Calculated properties

1. Ba2PbSnO6 [Fm-3m], at 6 GPa: CHGNet 0.3.0 (machine-learned potential) volume 15 Å³/atom
2. CeCu2Ge2 [I4/mmm]: GGA-PBE largest spin moment on one atom 0.597 μB; vs measured: ordered moment 0.77 μB (polycrystal, for Ce, 1.5 K, neutron powder diffraction)
3. VS2 [Imma, orthorhombic]: GGA-PBEsol density 2.249 g/cm³, mean distance to the nearest neighbour 2.202 Å, lattice constant a 4.561 Å, lattice constant b 7.085 Å, lattice constant c 10.52 Å, mean distance from the S site to its first shell of neighbours 2.256 Å
4. HfCoNiSi2 [C2]: PET-OMat-S (machine-learned potential) bulk modulus 179 GPa
5. Sr2ZrTiO6 [P4/mmm, tetragonal]: HSE computed smallest direct gap 4.043 eV
6. SrFe2HfO6 [R32, rhombohedral]: GGA-PBEsol density of states within about 0.2 eV of the Fermi level 0.419 states/eV per atom, spin polarisation near the Fermi level -76.00 %, largest spin moment on one atom 2.585 μB
7. tetragonal ZrO2: GGA-PBE mean electronic relative permittivity 5.519, long-wavelength refractive index (mean over directions) 2.349, birefringence (extraordinary less ordinary index) -0.127; vs measured: electronic permittivity 4.9 (tetragonal, average over directions); ZrO2 (phase not stated): size of the birefringence 0.07; ZrO2 (tetragonal, P42/nmc): refractive index 2.05 (film, visible region, approximate)
8. Si2Mo2CN [Cmmm, orthorhombic]: GGA-PBEsol energy of formation 0.3 eV/atom
9. tetragonal NaTaO3 [P4/mbm, tetragonal]: HSE06@PBE computed band gap 4.1 eV; vs measured: NaTaO3 (orthorhombic perovskite, Pnma): band gap 4.0 eV
10. wurtzite GaSb, +1.12% [1-100]/[11-20] shear strain: PET-MAD-S 1.6 (machine-learned potential) (remark: without LO-TO splitting) top optical phonon 222 cm-1; vs measured: GaSb (F-43m): highest zone-centre phonon 226 cm⁻¹ (by Raman scattering, on a bulk sample)
11. AuCoAs2 [P-3m1, trigonal], (10-10) in-plane biaxial strain of +3%: GGA-PBE density of states within about 0.2 eV of the Fermi level 0.771 states/eV per atom, mean Fermi velocity 3.615 10⁵ m/s, energy relative to the unstrained cell 12.49 meV/atom, mean in-plane stress, positive in tension 3.848 GPa
12. MoCrS4 [P-6m2]: LDA computed smallest direct gap 0.759 eV
13. YBiTe2 [P3m1, trigonal], +3.6% [1-100]/[0001] shear strain: PBE+D3(BJ) mean distance to the nearest neighbour 3.032 Å, shortest distance from Te to its first shell of neighbours 2.961 Å, longest distance from Te to its first shell of neighbours 3.365 Å
14. AgSbSSe [R3m, rhombohedral], fixed AgAuSSe cell: r²SCAN mean distance to the nearest neighbour 2.581 Å, mean distance from the Sb site to its 4 nearest neighbours 2.777 Å
15. NaC8 [Fddd, orthorhombic]: PET-OMAD-S (machine-learned potential) (remark: without LO-TO splitting) top optical phonon 1400 cm-1
16. BaSi2 [P6/mmm, hexagonal], at 1 GPa: GGA-PBE lowest optical phonon at the zone centre (negative if imaginary) -71.99 cm⁻¹
17. GdYO3 [P3m1]: GGA-PBEsol hole mass (harmonic mean over directions) 0.962 m_e, largest spin moment on one atom 6.774 μB
18. MgZn5O6 [P3m1]: LDA lattice constant a 3.208 Å, lattice constant c 15.42 Å, density 5.405 g/cm³, mean distance to the nearest neighbour 1.950 Å
19. cubic BaTiO3 [Pm-3m], -2% uniaxial strain along [001]: LDA (remark: doubtful: the differences between the cells may be largely numerical noise or rounding) hole mass (harmonic mean over directions) 1.074 m_e
20. BaFeO3 [Pm-3m, cubic], +2.25% [001]/[110] shear strain: WC net moment 0.7 μB/atom; vs measured: unstrained BaFeO3 (cubic perovskite, Pm-3m): saturation moment per atom 0.7 μB (powder, in a saturating field, magnetisation)
21. SrN2 [I4/mmm]: GGA-PBEsol density of states within about 0.2 eV of the Fermi level 0.488 states/eV per atom, mean Fermi velocity 5.349 10⁵ m/s
22. SnGeSSe3 [Pm]: PET-MAD-S 1.6+D3(BJ) (machine-learned potential) lowest optical phonon at the zone centre (negative if imaginary) 26.34 cm⁻¹
23. Ga4TeSeS2 [P3m1, trigonal]: optB88-vdW mean electron mass 0.14 m_e
24. CdBeSeTe [P3m1]: GGA-PBEsol energy of formation -0.3 eV/atom
25. Al4PSb2As [Pm, monoclinic]: GGA-PBEsol (remark: doubtful) mean electronic relative permittivity 10.79, long-wavelength refractive index (mean over directions) 3.284
26. Cd2AsBr [R3m, rhombohedral]: PBE+D3(BJ) volume 31 Å³/atom
27. In2GaAlSb4 [P-4m2]: LDA energy of formation -0.1 eV/atom
28. CrCdSTe [P3m1], +0.5% uniaxial strain along [1-100]: GGA-PBEsol density of states within about 0.2 eV of the Fermi level 0.554 states/eV per atom, mean Fermi velocity 3.475 10⁵ m/s, spin polarisation near the Fermi level 2.06 %, largest spin moment on one atom 3.188 μB, energy relative to the unstrained cell 0.054 meV/atom, uniaxial stress, positive in tension 0.247 GPa
29. MoFeNi2P2 [Amm2, orthorhombic], (001) in-plane biaxial strain of -2%: GGA-PBEsol lattice constant a 7.093 Å, lattice constant b 9.712 Å, lattice constant c 5.835 Å, density 8.207 g/cm³, mean distance to the nearest neighbour 2.232 Å, shortest distance from Fe to its first shell of neighbours 2.277 Å
30. InAlO3 [Imma, orthorhombic], fixed LaAlO3 cell: HSE06@PBE computed smallest direct gap 2.752 eV
31. LaYAl2O6 [Imm2, orthorhombic]: GGA-PBEsol energy of formation -3.4 eV/atom
32. AuAl2Bi2 [C2/c, monoclinic]: GGA-PBEsol volume 23 Å³/atom